Simulation summary

Q: What does SCAN give for TiSiO4 (F-43m) (remark: doubtful)?
A: The hole mass (harmonic mean over directions) is 1.658 m_e.

Task: estimate the DFT (LDA) result for CaLaScO4 (I4mm) (remark: doubtful).
Answer: hole mass (harmonic mean over directions) 1.557 m_e

Task: estimate the SCAN result for SrHfCO (P3m1).
Answer: hole mass (harmonic mean over directions) 1.449 m_e

Q: What does DFT (PBE) give for Rb4PdPtC4 (C2/m) (+1.5% shear strain between [010] and [100]) (remark: doubtful)?
A: The hole mass (harmonic mean over directions) is 0.519 m_e.

Task: estimate the DFT (PBEsol) result for YSc2AlN4 (I4/mmm) (+1% uniaxial strain along [100]) (remark: doubtful: the gap is so narrow that the bands may be inverted).
Answer: hole mass (harmonic mean over directions) 0.379 m_e

Task: estimate the DFT (LDA) result for delafossite CuAlO2 (R-3m) (remark: doubtful).
Answer: hole mass (harmonic mean over directions) 2.012 m_e
When it is measured, the hole mass is 0.6 m_e (delafossite 3R, single crystal, in the basal plane, 300 K, ARPES).

Task: estimate the DFT (PBEsol) result for Mg2LaKO4 (P4/mmm) ((001)-plane biaxial strain: +3%, cell clamped out of plane) (remark: doubtful).
Answer: hole mass (harmonic mean over directions) 1.579 m_e

Q: What does PBEsol+U give for LuZn3PAs2 (P-6m2) (remark: doubtful)?
A: The hole mass (harmonic mean over directions) is 0.273 m_e.